Calculated properties

crystal & symmetry & system & method & remark & result & measured \\
\hline
GaS (gallium(II) sulfide) & - & two-dimensional structure, +1.5% biaxial strain in its plane & GGA-PBEsol & doubtful & directional harmonic mean hole mass ⟨1/m$_h$*⟩⁻¹ 2.701 m₀ & - \\
2H-gallium antimonide & - & started as wurtzite & GGA-PBE & - & relative energy vs. the Pm$\bar{3}$m polymorph -281.8 meV/atom & - \\
In$_2$Al$_5$As$_7$ & I$\bar{4}$m2 & - & GGA-PBEsol & - & unit-cell parameter a 4.099 Å; lattice parameter c 40.52 Å; density 4.337 g/cc; average distance from each atom to its closest neighbor 2.489 Å & - \\
ScYLu$_2$O$_6$ & R32 & - & GGA-PBEsol & - & density 7.287 g/cc; average distance from each atom to its closest neighbor 2.076 Å & - \\
InBi (indium bismuthide) & P4/nmm & -1.2% uniaxial strain along [001] & PET-OMat-S (machine-learned potential) & - & wavenumber of the lowest-lying optical phonon at the Brillouin zone centre (negative if imaginary) 29.18 cm^-1 & - \\
Sr$_2$HfTiO$_6$ & P4/mbm & - & HSEsol & doubtful: it includes the strain energy of another functional's geometry & relative energy E$_{rel}$ (reference: I4/m ordering) 1.427 meV/atom & - \\
ZnSnAs$_2$ (zinc tin arsenide) & P$\bar{4}$m2 & - & GGA-PBE & - & cell volume per atom 26.2 Å³ per atom & ZnSnAs2 (I-42d): volume = 25.04 Å³/atom (diffraction) \\
K$_2$Si$_2$O$_5$ (potassium disilicate) & I4$_1$/a & -2% biaxial strain in the (110) plane & GGA-PBEsol & - & computed minimum direct band gap 4.514 eV & - \\
2H-tin disulfide & P$\bar{3}$m1 & +1.2% biaxial strain in the (0001) plane & PBE+D3(BJ) & without LO-TO splitting & highest Γ-point phonon frequency 326 cm^-1 & unstrained SnS2 (P-3m1): highest zone-centre phonon = 339 cm⁻¹ (single crystal, room-temperature far-infrared reflectivity) \\
SiSn & F-43m & - & GGA-PBE & - & density 4.373 g/cc; average distance from each atom to its closest neighbor 2.626 Å; unit-cell parameter a 6.064 Å; average distance from the Sn site to its 4 nearest neighbors 2.626 Å & - \\
Nb3V3S8 & Pm & +2.4% biaxial strain in the (100) plane, other dimensions held & WC & - & DOS within ~0.4 eV of E$_F$ 0.532 states/eV per atom & - \\
Nb$_2$CSn MAX phase & - & - & PET-OMat-S (machine-learned potential) & - & formation enthalpy -0.46 eV per atom & - \\
In$_3$V$_3$As$_8$ & Pm & - & r²SCAN & doubtful & DOS within ~0.4 eV of E$_F$ 0.467 states/eV per atom; DOS spin polarization near E$_F$ -8.26 %; maximum local spin moment 1.012 Bohr magnetons & - \\
In$_2$Ga$_3$AlN$_6$ & P3m1 & - & r²SCAN & - & formation enthalpy -0.54 eV per atom & - \\
Zr2TiTaSi8 & P2 & +3.38% shear strain between [100] and [010] & GGA-PBEsol & - & average distance from each atom to its closest neighbor 2.561 Å; shortest Zr nearest-neighbour distance 2.639 Å; longest center-to-vertex distance in the Zr coordination polyhedron 2.897 Å & - \\
InSbS3 & R3m & - & PET-OMAD-S+D3(BJ) (machine-learned potential) & - & modulus of rigidity (Hill average) 24.48 GPa; Hill-averaged Young's modulus 63.18 GPa; C11 101.3 GPa; C12 45.10 GPa; C13 30.00 GPa; C33 60.29 GPa & - \\
AuAg$_9$In$_2$ & P4/mmm & -2.4% biaxial strain in the (100) plane & GGA-PBEsol & - & cell volume per atom 17.1 Å³ per atom & - \\
cubic sodium tantalate & - & -3% uniaxial strain along [001] & GGA-PBE & - & computed minimum direct band gap 3.016 eV & unstrained NaTaO3 (perovskite, Pnma): band gap = 4.0 eV (approximate) \\
ScIn2GaO6 & R3 & -3.6% biaxial strain in the (0001) plane, other dimensions held & SevenNet-l3i5 (machine-learned potential) & - & strain energy 45.36 meV/atom; ⟨σ$_∥$⟩ (tension positive) -17.95 GPa & - \\
KNaCo$_4$Se$_4$ & C2/m & +1.5% biaxial strain in the (001) plane & GGA-PBE & - & computed band gap E$_g$ 0.00 eV & - \\
V5BO9 & Cmc21 & - & PBE+U & - & cell volume per atom 13.7 Å³ per atom & - \\
A-type praseodymium(III) oxide & - & -3% uniaxial strain along [1-100] & GGA-PBE & - & DOS within ~0.2 eV of E$_F$ 1.870 states/eV per atom; DOS spin polarization near E$_F$ 100 %; maximum local spin moment 1.842 Bohr magnetons; strain energy 4.384 meV/atom; longitudinal stress in uniaxial tension (+) or compression (−) -3.111 GPa & - \\
SrMnBi$_2$ & I$\bar{4}$m2 & - & B3LYP & - & net spin moment 0.00 μ_B/atom & - \\
RbNaO$_8$I$_2$ & R$\bar{3}$m & - & revPBE+D3(BJ) & - & conduction-band effective mass 0.65 m₀ & - \\